DFT results

| formula | space group | case | lab value | theory | remark | result |
|---|---|---|---|---|---|---|
| SrBiNO5 | P1 | - | - | HSE06 | - | lattice constant a 5.693 Å; lattice constant b 14.69 Å; lattice constant c 5.832 Å |
| cubic BaCa<sub>3</sub>Pd | #221 | Ni substitutional on Pd, 1 in every 8 substituted | - | r2SCAN | - | lattice constant a 5.785 Å; mean distance from the doped site to its 6 nearest neighbours 2.847 Å; change in volume per atom -0.583 % |
| Hf5Se7Te3 | P3m1 | - | - | rVV10 | - | lattice constant a 3.846 Å; lattice constant c 32.02 Å |
| rhombohedral Mg<sub>2</sub>Ni<sub>3</sub>As | #166 | Zn substitutional on Ni, 1 in every 12 substituted | - | r2SCAN | - | lattice constant a 5.005 Å; lattice constant c 11.35 Å; mean distance from the doped site to its 12 nearest neighbours 2.686 Å; change in volume per atom 1.859 % |
| orthorhombic PdSi | - | - | a = 5.65, b = 3.4, c = 6.15 Å (powder, X-ray diffraction, on the paper's own axes) | r2SCAN | - | lattice constant a 5.598 Å; lattice constant b 3.429 Å; lattice constant c 6.151 Å |
| trigonal TaNbW<sub>4</sub> | #164 | Ti substitutional on Ta, 1 in every 6 substituted | - | r2SCAN | - | lattice constant a 4.522 Å; lattice constant c 5.554 Å; mean distance from the doped site to its 8 nearest neighbours 2.769 Å; change in volume per atom -0.325 % |
| ZrW<sub>2</sub>O<sub>8</sub> | - | N substitutional on O (1-fold site) in a sheet, 1 in every 24 substituted | - | HSE06 | - | lattice constant a 5.882 Å; height between the outermost atoms 6.911 Å; mean distance from the doped site to its nearest neighbour 1.788 Å; change in area per atom -0.516 % |
| tetragonal TiWCo<sub>3</sub>Al<sub>3</sub> | #115 | Ni substitutional on Co (next to 4 Al, 4 Co and 4 W), 1 in every 12 substituted | - | PBEsol | doubtful | lattice constant a 3.756 Å; lattice constant c 7.323 Å; mean distance from the doped site to its 12 nearest neighbours 2.618 Å; change in volume per atom 0.394 % |
| tetragonal Sr<sub>4</sub>Zn | #139 | - | - | r2SCAN | - | lattice constant a 4.041 Å; lattice constant c 27.34 Å; density 3.093 g/cm³; mean distance to the nearest neighbour 3.660 Å; mean distance from Zn to its 8 nearest neighbours 3.405 Å |
| trigonal Zr<sub>3</sub>NbAl<sub>2</sub>C<sub>2</sub> | #156 | - | - | r2SCAN | - | lattice constant a 3.258 Å; lattice constant c 14.43 Å |
| YCoAl5 | P4/mmm | Cd substituting for Al (12-fold site), 1 in 20 | - | r2SCAN | - | lattice constant a 4.197 Å; lattice constant c 6.848 Å; mean distance from the doped site to its 12 nearest neighbours 3.018 Å; change in volume per atom 0.983 % |
| MgSc2Pt2 | P4/mbm | - | - | r2SCAN | - | lattice constant a 7.467 Å; lattice constant c 3.426 Å; density 8.771 g/cm³; mean distance to the nearest neighbour 2.761 Å; shortest distance between two atoms 2.730 Å |